{"formula": "PdTa2S3Se3", "case": "free-standing 2D crystal, uniaxially strained in-plane by +4.8%, normal to a shortest lattice vector", "xc": "PBEsol", "work function φ [eV]": 5.47}
{"formula": "AgInW2O8", "sg": "I-4", "xc": "PBE", "average volume per atom [A^3/atom]": 12.8, "experiment": "AgInW2O8 (P2/c): volume = 12.95 Å³/atom (diffraction)"}
{"formula": "HfSnO4", "sg": "Cmmm", "case": "uniaxial [100] strain of +3%", "xc": "HSE06@PBE", "theoretical band gap [eV]": 3.70}
{"formula": "Ru2PtNi", "sg": "P4mm", "case": "(001) in-plane biaxial strain of -1.2%", "xc": "PBE", "lattice parameter a [Å]": 2.664, "unit-cell edge length c [Å]": 7.558, "density [g cm⁻³]": 14.11, "average nearest-neighbor distance [Å]": 2.627, "distance from nickel to the closest atom in its first coordination shell [Å]": 2.608, "maximum first-shell bond length around nickel [Å]": 2.673}
{"formula": "CaRuO2Se", "sg": "P4/mmm", "case": "at 15 GPa", "xc": "HSE06", "theoretical band gap [eV]": 0.00}
{"formula": "CsMgI3", "sg": "P63/mmc", "xc": "PBE", "effective mass of electrons [m₀]": 0.63}
{"formula": "Al3TaO7", "sg": "C2221", "xc": "PBE", "remark": "doubtful: it includes the strain energy of another functional's geometry", "enthalpy of formation [eV per atom]": -2.53}
{"formula": "CeAg2Ga2", "sg": "I4/mmm", "xc": "PET-OMat-S (machine-learned potential)", "lowest ω_opt(Γ) (< 0 if imaginary) [1/cm]": 64.50}